## Pt2Bi3Sb (platinum bismuth antimonide) in R-3, (0001) slab, 11.9 Å thick film
LDA results
computed E_gap: 0.00 eV

## beta-lithium metagallate, (010) slab, 9.6 Å thick film
HSE06@PBE results
computed E_gap: 4.55 eV
measured: bulk LiGaO2 (Pna21): band gap 5.2 eV

## wulfenite (lead molybdenum oxide), (001) slab, 9.0 Å thick film
PBEsol results
computed E_gap: 2.44 eV

## Sc2O3 in P-3m1, (0001) surface, 16.7 Å film
PBE results
computed E_gap: 3.67 eV
measured: bulk Sc2O3 (Ia-3): band gap 6.3 eV

## CaMg2Sb2 (calcium magnesium antimonide) in P-3m1, (0001) slab, 7.6 Å thick film
HSE06@PBE results
computed E_gap: 2.23 eV

## cadmium dichloride in R-3m, 2D form, 4-layer-thick film
LDA results
computed E_gap: 3.26 eV
measured: bulk CdCl2 (R-3m): band gap 6.4 eV (single crystal, near-normal-incidence reflectance)

## Ti-V-Mn-Co compound TiVMnCo in P4mm, (110) slab, 4.1 Å thick film
PBEsol results
remark: doubtful
computed E_gap: 0.00 eV

## SnO2 in P-3m1, sheet, 2 layers
r2SCAN+D3(BJ) results
computed E_gap: 2.78 eV
measured: bulk SnO2 (phase not stated): band gap 3.5 eV (before swift heavy ion irradiation)

## zinc blende aluminum monophosphide in F-43m, (110) slab, 11.6 Å thick film
PBE results
computed E_gap: 1.25 eV
measured: bulk AlP (F-43m): band gap 2.52 eV

## Sn4Se7S in P1
PBE0 results
computed E_gap: 2.75 eV

## MnAsO3 in R3m
PBEsol results
computed E_gap: 0.00 eV

## GeSi4C5 in Cm
PBE results
computed E_gap: 1.42 eV

## boron nitride in P-6m2
SCAN results
computed E_gap: 4.81 eV
measured: optical gap 6.04 eV (deep-UV cryogenic micro-photoluminescence of the exciton)

## Ta2As3P in Cm
PBE results
computed E_gap: 0.00 eV

## zinc blende tantalum(IV) carbide, (110) slab, 6.7 Å thick film
LDA results
remark: doubtful: the gap is so narrow that the bands may be crossed or inverted
computed E_gap: 0.07 eV

## tantalum(III) nitride, (11-20)-oriented slab, approximately 7 Å thick, with Mo on the outermost Ta sites
HSEsol results
computed E_gap: 0.00 eV

## MgCdF4 (magnesium cadmium fluoride) in Cmmm, (100) slab, 13.9 Å thick film
LDA results
computed E_gap: 2.90 eV

## Li4SrN2 (lithium strontium nitride) in I41/amd, (110) slab, 5.4 Å thick film
HSE06+D3(BJ) results
remark: doubtful: the step to a band edge, which was taken from another method's bands, may not hold here
computed E_gap: 0.15 eV

## SnPtSe4 in P21/m
HSE06@PBE results
remark: doubtful: the step to a band edge, which was taken from another method's bands, may not hold here
computed E_gap: 0.21 eV

## Al3NSb2 in P3m1
HSE06 results
computed E_gap: 0.00 eV

## tetragonal tungstia in P4/ncc, (100) slab, 10.5 Å thick film
PBEsol results
computed E_gap: 1.52 eV
measured: WO3 (P21/c): band gap 2.8 eV (n-type)

## cubic dilithium sulfide
HSE06 results
computed E_gap: 4.38 eV

## YNi2B2C in I4/mmm, (100) surface, 7.0 Å film
PBEsol results
computed E_gap: 0.00 eV
measured: bulk YNi2B2C (I4/mmm): band gap 0 eV (a metal, no gap)

## chalcopyrite CGSe, (110) slab, 10.0 Å thick film
HSEsol results
computed E_gap: 1.87 eV
measured: bulk CuGaSe2 (chalcopyrite, I-42d): band gap 1.7 eV (direct)

## 3C-SiC in F-43m, (110) surface, 4.6 Å film, hydrogen-capped
HSE06@PBE results
computed E_gap: 3.72 eV
measured: bulk SiC (3C, F-43m): band gap 2.39 eV (298 K)

## Sc4InAl3N8 in P2/m
PW91 results
computed E_gap: 0.83 eV

## Ga3AlAs4 (gallium aluminum arsenide) in P3m1, (11-20) slab, 10.0 Å thick film
HSE06+D3(BJ) results
computed E_gap: 1.91 eV
measured: Ga0.75Al0.25As (alloy, F-43m): band gap 1.81 eV (film, 300 K, direct, reflectivity)

## BeCd4Se2Te3 in Cm, (010) slab, 8.6 Å thick film
PBEsol results
computed E_gap: 1.59 eV

## rock-salt PbS in Fm-3m, (001) surface, 14.6 Å film
PBEsol results
computed E_gap: 0.65 eV
measured: bulk PbS (Fm-3m): band gap 0.41 eV (powder, diffuse reflectance)

## germanium, (001) slab, 4.3-Å-thick slab passivated with hydrogen
HSEsol results
computed E_gap: 2.90 eV

## GeSe2 in I-42d, (110) surface, 15.0 Å film
LAK results
computed E_gap: 1.87 eV
measured: bulk GeSe2 (amorphous): optical gap 2.2 eV (optical absorption)

## MoSTe in P63mc
PBEsol results
computed E_gap: 0.45 eV